DFT results

zinc-blende cadmium(II) selenide in F-43m by PET-OMAD-S (machine-learned potential) -> compression modulus 51 GPa [experiment: CdSe (wurtzite, P63mc): bulk modulus = 53 GPa]
ZnCdGa4O8 in F-43m, at 10 GPa by HSE06@PBE -> theoretical bandgap energy 3.9 eV
Ni4FeRu3 in R-3m, at 2.5 GPa by GGA-PBE -> ΔV/V0 -1.101 %
InAl3N4 in P3m1, in the GaAl3N4 lattice by HSE -> theoretical Eg (direct) 2.785 eV
Ga3PAs2 in P63mc, +0.8% biaxial strain in the (10-10) plane by GGA-PBEsol -> theoretical Eg (direct) 0.620 eV
In5Sb4Bi in R3m, on the lattice of Ga5Sb4Bi by PBE0 -> theoretical bandgap energy 1.2 eV
rock-salt RbF in Fm-3m, -3% biaxial strain in the (110) plane by RPBE+D3 (remark: without LO-TO splitting) -> highest optical phonon frequency at Γ 168 cm-1 [experiment: unstrained RbF (Fm-3m): highest zone-centre phonon = 156 cm⁻¹ (far-infrared reflection)]
Zn2PI in R3m, at 1 GPa by GGA-PBEsol -> frequency of the lowest Γ-point optical mode (negative values denote imaginary frequencies) 46.45 cm-1
Ca2Ru2N3F3 in Fmm2 by GGA-PBE -> E_form -1.3 eV atom⁻¹
VSi4C4Sn in P3m1 by r²SCAN -> average DOS within approximately ±0.2 eV of the Fermi level 0.273 states/eV per atom, spin polarization near EF 24.55 %, largest on-site spin moment 2.348 μB
alpha-GeTe in R3m by LDA -> theoretical Eg (direct) 0.451 eV
Pb2Ge5Si5 in Pm by r²SCAN+rVV10 -> theoretical bandgap energy 0.0 eV